SrRu2BGe2 in P4/mmm, V_B⁰, calculated in a cell of 24 atoms by HSE06 -> density of states within about 0.4 eV of the Fermi energy 0.176 states/eV per atom
ordered Zr0.5Ti0.5Te2 in P2/m by rev-vdW-DF2 -> density of states within about 0.4 eV of the Fermi energy 0.474 states/eV per atom
TiCoGe in Pnma, Si substituting for Ge, 1 in 8 by r2SCAN -> density of states within about 0.4 eV of the Fermi energy 0.705 states/eV per atom
ZrCoNi5Si6 in Cmm2 by LDA (remark: doubtful: the average over energy may be far from the value at the Fermi level itself, and can even change the other way) -> density of states within about 0.4 eV of the Fermi energy 0.609 states/eV per atom
Ru6IrAg in P4/mmm, Ru_Ag⁰, calculated in a cell of 32 atoms by r2SCAN+SOC -> density of states within about 0.4 eV of the Fermi energy 1.088 states/eV per atom
La3Ir3Ga2 in P2_1/m, V_La⁰ (8-fold site), calculated in a cell of 32 atoms by vdW-DF-C09 -> density of states within about 0.4 eV of the Fermi energy 0.636 states/eV per atom
W3ZrS6Te2 in Imm2 by SCAN+rVV10 -> density of states within about 0.4 eV of the Fermi energy 0.367 states/eV per atom
Ti5Nb3C4 in Cm, V_C⁰ (site 1 of 3), calculated in a cell of 24 atoms by SOGGA -> density of states within about 0.4 eV of the Fermi energy 0.725 states/eV per atom
Ru2Rh in P-3m1 by HSE06 -> density of states within about 0.4 eV of the Fermi energy 0.815 states/eV per atom
LaTa2Ir2 in I4/mmm, Co substituting for Ir, 1 in 10 by HSE06 -> density of states within about 0.4 eV of the Fermi energy 0.500 states/eV per atom
Mg2La2Sb2N in I4/mmm, V_N⁰, calculated in a cell of 35 atoms by HSE06 -> density of states within about 0.4 eV of the Fermi energy 0.300 states/eV per atom
CsCl-type PdIn, Al_Pd, 1/16 substitution by r2SCAN -> density of states within about 0.4 eV of the Fermi energy 0.309 states/eV per atom
FeCo3Pt4 in I4/mmm, Mn_Co (next to 4 Co and 8 Pt), 1/12 substitution by PBEsol -> density of states within about 0.4 eV of the Fermi energy 1.042 states/eV per atom, DOS spin polarization near EF -43.62 %, total spin moment per cell 41.53 Bohr magnetons, max. atomic spin moment ms 3.409 Bohr magnetons
AuCu3-type UTl3, Y_U, 1/8 substitution by HSE06 -> density of states within about 0.4 eV of the Fermi energy 0.397 states/eV per atom, DOS spin polarization near EF 5.84 %, total spin moment per cell 3.054 Bohr magnetons, max. atomic spin moment ms 2.812 Bohr magnetons
Sc3RuAl2 in P4/mmm, Ni_Ru, 1/4 substitution by LDA -> density of states within about 0.4 eV of the Fermi energy 0.480 states/eV per atom
TaIr5Al4 in P4/mmm, Ta_Al⁰ (site 1 of 2), calculated in a cell of 40 atoms by PBEsol -> density of states within about 0.4 eV of the Fermi energy 0.252 states/eV per atom
TaW3S5Se3 in P3m1, Sb_W (site 1 of 3), 1/9 substitution by HSEsol -> density of states within about 0.4 eV of the Fermi energy 0.220 states/eV per atom
Sr2Ag3AlSn4 in P-4m2, V_Ag⁰ (5-fold site), calculated in a cell of 30 atoms by PBEsol -> density of states within about 0.4 eV of the Fermi energy 0.319 states/eV per atom
tetragonal ZnV2O4, Zr_V, 1/8 substitution by HSE06 -> density of states within about 0.4 eV of the Fermi energy 0.057 states/eV per atom, DOS spin polarization near EF 99.42 %, total spin moment per cell 3 Bohr magnetons, max. atomic spin moment ms 1.787 Bohr magnetons
SrRuZnP in P4/nmm, V_Sr⁰, calculated in a cell of 32 atoms by HSEsol -> density of states within about 0.4 eV of the Fermi energy 0.355 states/eV per atom
YHf2Ni9 in C2/m by rMS-RPBEl -> density of states within about 0.4 eV of the Fermi energy 0.955 states/eV per atom
La2ZnAs4 in P-4m2 by vdW-DF -> density of states within about 0.4 eV of the Fermi energy 0.269 states/eV per atom
NaBa3Ta2O9 in P-3m1 by rMS-RPBEl -> density of states within about 0.4 eV of the Fermi energy 0.645 states/eV per atom
HfCoIn5 in P4/mmm, Al_In (12-fold site), 1/20 substitution by PBEsol -> density of states within about 0.4 eV of the Fermi energy 0.477 states/eV per atom
Ca2BiSb in R3m, V_Ca⁰ (site 2 of 2), calculated in a cell of 32 atoms by r2SCAN+SOC -> density of states within about 0.4 eV of the Fermi energy 0.234 states/eV per atom
Ir3Si in I4/mcm, Bi substituting for Ir (12-fold site), 1 in 24 by HSE06 -> density of states within about 0.4 eV of the Fermi energy 0.338 states/eV per atom
Ti2Ir3Pt3 in Pmmm, V_Ti⁰, calculated in a cell of 32 atoms by SOGGA -> density of states within about 0.4 eV of the Fermi energy 0.582 states/eV per atom
Nb3CrAl2C2 in P3m1, Sn_Al (15-fold site), 1/8 substitution by r2SCAN -> density of states within about 0.4 eV of the Fermi energy 0.500 states/eV per atom
Y2Pt3PdGe4 in P-4m2, neutral Pt vacancy (4-fold site), 30-atom cell by rev-vdW-DF2 -> density of states within about 0.4 eV of the Fermi energy 0.497 states/eV per atom
Co4Pt5Zn in P4/mmm, Fe_Pt (site 1 of 3), 20% Fe doping by r2SCAN -> density of states within about 0.4 eV of the Fermi energy 0.596 states/eV per atom, DOS spin polarization near EF -55.64 %, total spin moment per cell 11.84 Bohr magnetons, max. atomic spin moment ms 2.862 Bohr magnetons
ScHfIrCu in F-43m, Mo_Hf, 1/8 substitution by PBEsol -> density of states within about 0.4 eV of the Fermi energy 0.683 states/eV per atom
double perovskite MgLa2IrO6 by r2SCAN+D3(BJ) -> density of states within about 0.4 eV of the Fermi energy 0.318 states/eV per atom, DOS spin polarization near EF -59.88 %, max. atomic spin moment ms 0.531 Bohr magnetons; vs lab value: ordered moment = 0.6 μB (for Ir, new refinement of earlier neutron powder data)